{"formula": "In2GaAlSe6", "sg": "P-6m2", "xc": "PW91", "remark": "doubtful: it includes the strain energy of another functional's geometry", "E_f [eV per atom]": -0.5}
{"formula": "MoGeSi", "sg": "I4mm", "xc": "PET-OMat-S (machine-learned potential)", "mean atomic volume [Å^3/atom]": 14}
{"formula": "MgScPtSi", "sg": "P63mc", "case": "-4.5% uniaxial strain along [1-100], other dimensions held", "xc": "PBEsol", "near-Fermi-level density of states (DOS, window half-width ≈ 0.2 eV) [states/eV per atom]": 0.422, "strain energy [meV/atom]": 25.45, "stress along the uniaxial loading direction (positive for tension) [GPa]": -10.16}
{"formula": "cubic Cs2SnI6", "sg": "Fm-3m", "case": "-1% uniaxial strain along [001]", "xc": "PET-OMAD-S (machine-learned potential)", "strain energy [meV/atom]": 0.152, "stress along the uniaxial loading direction (positive for tension) [GPa]": -0.112}
{"formula": "trigonal HfSi2CGe2", "sg": "P3m1", "xc": "LDA", "near-Fermi-level density of states (DOS, window half-width ≈ 0.2 eV) [states/eV per atom]": 0.427}
{"formula": "tetragonal Ga2AsN", "sg": "P-4m2", "xc": "r2SCAN", "crystal density [g/cm³]": 5.767, "nearest-neighbor distance averaged over all atoms [Å]": 2.138, "a [Å]": 3.604, "unit-cell parameter c [Å]": 5.063, "average nearest-neighbor distance at the 4-coordinate N site [Å]": 2.063}
{"formula": "tetragonal GeO2", "sg": "P41212", "xc": "r2SCAN", "energy per atom referenced to the Fd-3m structure [meV/atom]": -136.8}
{"formula": "CuSn2SbCl8", "sg": "P4mm", "xc": "HSE06", "theoretical band gap [eV]": 1.3}
{"formula": "monoclinic Fe2Co2BC", "sg": "Pm", "case": "+3% uniaxial strain along [100], other dimensions held", "xc": "PBEsol", "nearest-neighbor distance averaged over all atoms [Å]": 1.903, "minimum distance from C to its nearest neighbors [Å]": 1.873, "longest C bond length in the first coordination shell [Å]": 1.930}
{"formula": "cubic BaSnO3", "experiment": "volume 13.87 Å³/atom (diffraction)", "xc": "optB88-vdW", "mean atomic volume [Å^3/atom]": 15}
{"formula": "monoclinic Mg3Zn5O8", "sg": "Cm", "case": "-1.5% biaxial strain in the (100) plane", "xc": "LDA", "theoretical smallest valence-to-conduction band gap at the same k-point [eV]": 1.382}
{"formula": "tetragonal TaZr2NbO8", "sg": "P-4m2", "case": "at 7.5 GPa", "xc": "r2SCAN", "remark": "doubtful", "near-Fermi-level density of states (DOS, window half-width ≈ 0.4 eV) [states/eV per atom]": 0.519}
{"formula": "Ge4S2SeTe", "sg": "Pm", "case": "+2% biaxial strain in the (001) plane", "xc": "rev-vdW-DF2", "a [Å]": 4.373, "b lattice parameter [Å]": 3.990, "unit-cell parameter c [Å]": 11.30, "crystal density [g/cm³]": 4.773, "nearest-neighbor distance averaged over all atoms [Å]": 2.531, "minimum distance from Te to its nearest neighbors [Å]": 2.795}
{"formula": "HfSn2S5Se", "case": "free-standing 2D crystal, -1.2% biaxial strain in its plane", "xc": "PBE0@PBE", "theoretical band gap [eV]": 2.1}
{"formula": "orthorhombic PdPtGe2", "sg": "Pmn21", "xc": "MACE-MPA-0 (machine-learned potential)", "modulus of rigidity (Hill average) [GPa]": 42.99, "E_Hill [GPa]": 116.1}
{"formula": "rhombohedral CuSbTe2", "sg": "R3m", "case": "at 2 GPa", "xc": "PBE", "a [Å]": 4.323, "unit-cell parameter c [Å]": 22.94, "crystal density [g/cm³]": 5.912, "nearest-neighbor distance averaged over all atoms [Å]": 2.664, "minimum distance from Cu to its nearest neighbors [Å]": 2.513, "longest Cu bond length in the first coordination shell [Å]": 2.645}
{"formula": "tetragonal Cd3S2Te", "sg": "I-4m2", "xc": "r2SCAN+D3(BJ)", "modulus of rigidity (Hill average) [GPa]": 14.97, "E_Hill [GPa]": 41.14, "elastic stiffness coefficient c11 [GPa]": 83.15, "elastic stiffness coefficient c12 [GPa]": 35.37, "elastic stiffness coefficient c13 [GPa]": 48.72}
{"formula": "orthorhombic Li2NiSiO4", "sg": "Fmm2", "xc": "PBEsol", "crystal density [g/cm³]": 3.433, "nearest-neighbor distance averaged over all atoms [Å]": 1.757, "a [Å]": 5.958, "b lattice parameter [Å]": 6.213, "unit-cell parameter c [Å]": 8.606, "average nearest-neighbor distance at the 4-coordinate Ni site [Å]": 1.960}
{"formula": "tetragonal Li2TiMoO6", "sg": "P4/mmm", "xc": "PBE", "remark": "without LO-TO splitting", "highest optical phonon frequency at Γ [cm-1]": 823}
{"formula": "delta-AuSn", "sg": "P63/mmc", "experiment": "formation enthalpy -30.5 kJ/mol (hexagonal, 298 K)", "xc": "PBEsol", "E_f [eV per atom]": -0.2}
{"formula": "orthorhombic MoMnO4", "sg": "Cmmm", "xc": "PBE", "highest spin magnetic moment among all atomic sites [μ_B]": 3.180}
{"formula": "trigonal AgLiClBr", "sg": "P3m1", "case": "+3% biaxial strain in the (10-10) plane", "xc": "PBE", "theoretical smallest valence-to-conduction band gap at the same k-point [eV]": 2.050}
{"formula": "In6Ga2Te7S", "sg": "Amm2", "case": "at 1 GPa", "xc": "PET-OMat-S (machine-learned potential)", "mean atomic volume [Å^3/atom]": 30}
{"formula": "L10 PdZn", "sg": "P4/mmm", "xc": "rVV10", "remark": "without LO-TO splitting", "highest optical phonon frequency at Γ [cm-1]": 192}
{"formula": "Ge5Si9", "sg": "C2", "case": "+1.6% biaxial strain in the (001) plane", "xc": "Tersoff (force field)", "mean atomic volume [Å^3/atom]": 21}
{"formula": "cubic Mg2PtGa", "sg": "F-43m", "xc": "PBE", "near-Fermi-level density of states (DOS, window half-width ≈ 0.2 eV) [states/eV per atom]": 0.265, "average electron speed at the Fermi level [10⁵ m/s]": 10.16, "direction-averaged ωp [eV]": 6.735, "direction-averaged ρλ [10⁻¹⁶ Ω m²]": 11.45}
{"formula": "orthorhombic GaAlSb2", "sg": "Pmc21", "case": "+5.4% shear strain between [100] and [010]", "xc": "HSE06@PBE", "theoretical band gap [eV]": 0.7}
{"formula": "Cs2TeI6", "sg": "Fm-3m", "experiment": "optical gap 1.59 eV (UV-vis reflectance)", "xc": "HSE06", "theoretical band gap [eV]": 1.8}
{"formula": "orthorhombic Pd3Ni3In2Sb2", "sg": "Pmm2", "xc": "LDA", "E_f [eV per atom]": -0.2}
{"formula": "ZnB2CSi", "sg": "Pmn21", "xc": "PBEsol", "mean atomic volume [Å^3/atom]": 12}
{"formula": "beta-NaFeO2-type MgSiN2", "case": "-2% uniaxial strain along [100]", "xc": "PBE", "average electron effective mass [m_0]": 0.35}
{"formula": "rock-salt LiCl", "sg": "Fm-3m", "case": "+4.5% biaxial strain in the (110) plane, other dimensions held", "xc": "PBE+D4", "average electron effective mass [m_0]": 0.46}